hafnium trisulfide, two-dimensional crystal, isotropic in-plane strain of +2.4%; HSE06; theoretical band gap: 2.10 eV
ScBN2 (space group No. 156), at 5 GPa; RPBE; theoretical band gap: 2.09 eV
GaB2N2P (space group No. 156); PBE0; theoretical band gap: 2.44 eV
zinc-blende gallium nitride (space group No. 216), uniaxially strained by -1.5% along [111]; PBEsol; theoretical band gap: 1.48 eV; vs measured: unstrained GaN (zincblende, F-43m): band gap 3.23 eV (direct, modulated photoreflectance)
ordered Sn0.5Si0.5O2 (space group No. 5), uniaxially strained by +3% along [001]; HSE06@PBE; theoretical band gap: 4.77 eV
zinc-blende cadmium sulphide, at 4 GPa; PBE0; theoretical band gap: 2.75 eV; vs measured: CdS (sphalerite, F-43m) at ambient pressure: band gap 2.4 eV
cubic strontium stannate (space group No. 221), at the lattice parameters of BaSnO3; GW (G0W0 from PBE); theoretical band gap: 2.68 eV; vs measured: unstrained SrSnO3 (Pnma): band gap 3.93 eV
IrGe (space group No. 62), +1% (001) biaxial strain; optB88-vdW; theoretical band gap: 0.00 eV; vs measured: unstrained IrGe (Pnma): band gap 0 eV (a metal, no gap)